Formula & Space group & Case & Functional & Remark & Result & experiment \\
\hline
PtHfSe$_{2}$Te$_{2}$ & - & neutral Te vacancy (next to 1 Hf and 2 Pt) in a sheet, supercell of 36 atoms & GGA-PBE & - & density of states within about 0.4 eV of the Fermi level 0.229 states/eV per atom & - \\
Ti4TaNbRu6 & Amm2 & - & MS2 & doubtful: it includes the strain energy of another functional's geometry & energy of mixing from Ti2TaRu3 and Ti2NbRu3 in the Cmmm structure -0.829 meV/atom & - \\
Mg6SeSTe4 & Cm & - & PET-OMat-S (machine-learned potential) & - & bulk modulus 51 GPa & - \\
TlGaSSe & P3m1 & sheet, 2 layers & PBE+D3(BJ) & doubtful & ionization energy 4.63 eV & - \\
β-Si$_{3}$N$_{4}$ (0001) & - & 5.9 Å thick film & PBE+D3(BJ) & - & calculated smallest direct gap 2.248 eV & bulk Si3N4 (Fd-3m): band gap = 4.85 eV (powder, soft X-ray emission and absorption) \\
LaCu2Ge2 & I4/mmm & (100) surface, 6.4 Å film & r²SCAN & doubtful: it includes the strain energy of another functional's geometry & surface energy 1.45 J/m2 & - \\
zinc-blende InAs & F-43m & (110) surface, 6.6 Å film & GGA-PBE & - & calculated smallest direct gap 0.829 eV & bulk InAs (cubic, F-43m): band gap = 0.36 eV (300 K) \\
1T-HfS2 & P-3m1 & sheet, 1 layer & HSE06@PBE & - & ionization energy 6.89 eV & - \\
ordered BiSbSe$_{1.5}$Te$_{1.5}$ & Pm, no. 6 & - & r²SCAN+rVV10 & - & calculated band gap 0.26 eV & - \\
ordered LaGa$_{0.5}$Al$_{0.5}$O$_{3}$ & I4/m, no. 87 & - & GGA-PBEsol & - & lowest optical phonon at the zone centre (negative if imaginary) -62.71 cm⁻¹; mean electronic relative permittivity 4.780 & - \\
TiGeO$_{4}$ (0 1 0) & Cmmm, no. 65 & 6.4 Å thick film & GGA-PBEsol & - & surface energy 0.75 J/m2 & - \\
TiAsCl & - & neutral As vacancy in a sheet, 36-atom cell & LDA & doubtful & calculated widest gap near the Fermi level 0.273 eV & - \\
TiHf$_{2}$S$_{3}$Se$_{3}$ & Cm, no. 8 & two-dimensional (2D) nanosheet, number of layers: 2 & r²SCAN+D3(BJ) & - & cleavage energy 0.37 J/m2 & - \\
GeSiC2 & R3m & neutral Ge-on-C antisite (next to 1 Ge and 3 Si), 28-atom cell, from the pure elements & r²SCAN & doubtful: it includes the strain energy of another functional's geometry & formation energy 3.57 eV & - \\
AlGa$_{2}$As$_{3}$ (11$\bar{2}$0) & P3m1, no. 156 & 4.0 Å thick film & PBE+D3(BJ) & doubtful: it includes the strain energy of another functional's geometry & surface energy 0.72 J/m2 & - \\
Mo$_{6}$C$_{5}$ (1 1 0) & C2/m, no. 12 & 13.3 Å thick film & r²SCAN & - & density of states within about 0.2 eV of the Fermi level 0.551 states/eV per atom & - \\
ThBaTe$_{4}$ (1 1 0) & C2/m, no. 12 & 17.1 Å thick film & r²SCAN & - & surface energy 0.60 J/m2 & - \\
ZnPb & Pm-3m & Cd substituting for Zn, 1 in 16 & WC & - & density of states within about 0.4 eV of the Fermi level 0.458 states/eV per atom & - \\
Al$_{2}$Nb$_{3}$Ti$_{3}$C$_{4}$ & P$\bar{3}$m1, no. 164 & substitutional Zn on the Al site, 16.7% Zn doping & GGA-PBE & - & density of states within about 0.4 eV of the Fermi level 0.345 states/eV per atom & - \\
ordered In$_{0.5}$Ga$_{0.5}$Sb & Cm, no. 8 & substitutional Se on the Sb site (next to 1 Ga and 3 In), +2% (11$\bar{2}$0) biaxial strain ({110} of the parent cubic lattice), 1 out of 18 replaced & GGA-PBEsol & - & substitution energy -0.36 eV & - \\
cementite-type Pd$_{3}$P & - & substitutional Te on the P site, 1-in-8 replacement & PET-OMAD-S (machine-learned potential) & - & substitution energy 1.99 eV & - \\
ZnP2 & P41212 & (001) surface, 4.6 Å film & GGA-PBEsol & - & ionization energy 5.05 eV & - \\
TiNaAsCl & R3m, no. 160 & - & PET-MAD-S 1.6 (machine-learned potential) & - & formation energy -1.10 eV/atom & - \\
TiSi$_{3}$C$_{4}$ & P$\bar{4}$3m, no. 215 & - & GGA-PBEsol & - & volume 11.0 Å³/atom & - \\
ordered Hf$_{0.5}$Ti$_{0.5}$O$_{2}$ (1 0 0) & I$\bar{4}$m2, no. 119 & 5.8 Å thick film & r²SCAN & - & ionization energy 6.93 eV & - \\
SnSi$_{5}$C$_{3}$Ge$_{3}$ & Pm, no. 6 & - & rev-vdW-DF2 & - & density of states within about 0.4 eV of the Fermi level 0.095 states/eV per atom & - \\
Zn$_{6}$S$_{5}$Se & P3m1, no. 156 & substitutional Cl on the S site (site 3 of 5), 1-in-20 replacement & GGA-PBE & - & lattice constant a 3.905 Å; lattice constant c 19.14 Å; mean distance from the doped site to its 4 nearest neighbours 2.580 Å; change in volume per atom 1.694 % & - \\
B33 NiZr & Cmcm, no. 63 & - & r²SCAN & doubtful: it includes the strain energy of another functional's geometry & formation energy -0.46 eV/atom & formation enthalpy = -97.1 kJ/mol (powder, calorimetry) \\
ordered Mg$_{0.2}$Cd$_{0.2}$Zn$_{0.6}$S (11$\bar{2}$0) & R3m, no. 160 & 3.8 Å thick film & LDA & - & electron affinity 3.80 eV & - \\
Co$_{3}$Fe (1 1 1) & Pm$\bar{3}$m, no. 221 & 6.0 Å thick film & GGA-PBEsol & - & net magnetic moment 1.86 μB/atom & - \\
C15 TaV2 & Fd-3m & Mo substituting for Ta, 1 in 8 & r²SCAN & - & substitution energy 0.04 eV & - \\
PbO & Pmn21 & sheet, 2 layers & GGA-PBE & - & electron affinity 2.52 eV & - \\